DFT-r2SCAN gives Heusler Pd2LiGe in Fm-3m, #225 a lattice constant a of 6.025 Å. Experiment gives it a = 6.008 Å (Heusler L21, 300 K, powder XRD).